Calculated properties

Ag3Re5 in Cmm2, orthorhombic, fixed Nb5Ag3 cell by r2SCAN+SOC -> density of states within about 0.2 eV of the Fermi level 0.938 states/eV per atom
Cu2SrO3 in Cmmm, orthorhombic, ε_[001] = -3%, uniaxial by DFT (PBEsol) -> density of states within about 0.2 eV of the Fermi level 0.314 states/eV per atom, energy relative to the unstrained cell 4.149 meV/atom, uniaxial stress, positive in tension -3.092 GPa
zincblende GaN in F-43m, cubic, ε_[110] = +1.6%, uniaxial by HSE06 hybrid DFT -> volume 11.5 Å³/atom; vs observed: unstrained GaN (P63mc): volume 11.52 Å³/atom (diffraction)
PdAu3 in I4/mmm, tetragonal, fixed Au3Cu cell by SevenNet-0 (machine-learned potential) -> shear modulus (Hill average) 30.49 GPa, Young's modulus (Hill average) 86.76 GPa, elastic constant C11 212.2 GPa, elastic constant C12 178.2 GPa, elastic constant C13 173.9 GPa, elastic constant C33 208.7 GPa
SnLa2Cl2 in R-3m, rhombohedral by r2SCAN+D3(BJ) -> hole mass (harmonic mean over directions) 0.636 m_e
C14H12N2O4 in P-1, at 3 GPa by r2SCAN+D3(BJ) -> lowest optical phonon at the zone centre (negative if imaginary) 78.92 cm⁻¹
ZnHg2Te3 in Immm, orthorhombic by HSE06 hybrid DFT -> theoretical band gap 0.00 eV
Y4Hf3Zr3O18 in Cm, at 5 GPa by GW (G₀W₀@r2SCAN) -> theoretical smallest direct gap 4.466 eV
Co2WNb2Ti in I4mm, tetragonal, biaxially strained by +3% in the (001) plane by HSE06 hybrid DFT -> theoretical band gap 0.00 eV
Cd2Mg5S7 in R3m by r2SCAN meta-GGA -> mean electron mass 0.26 m_e
IrSn4 in Ccce, +2% uniaxial strain along [001], other dimensions held by DFT (PBEsol) -> uniaxial stress, positive in tension 2.763 GPa
Y4SeO2 in R-3m, rhombohedral by r2SCAN meta-GGA -> density of states within about 0.2 eV of the Fermi level 0.431 states/eV per atom
CoAu7 in I4/mmm by r2SCAN meta-GGA (remark: doubtful: it includes the strain energy of another functional's geometry) -> energy of formation 0.13 eV/atom
C13P2 in R-3m, rhombohedral by PET-MAD-S 1.6 (machine-learned potential) -> shear modulus (Hill average) 284.7 GPa, Young's modulus (Hill average) 674.4 GPa, elastic constant C11 768.5 GPa, elastic constant C12 203.0 GPa, elastic constant C13 43.94 GPa, elastic constant C33 1095 GPa
TiGeO4 in P-4m2, tetragonal by DFT (PBEsol) -> mean electron mass 0.36 m_e
PbSnMo6 in Pm-3, cubic by DFT-LDA -> density of states within about 0.2 eV of the Fermi level 0.578 states/eV per atom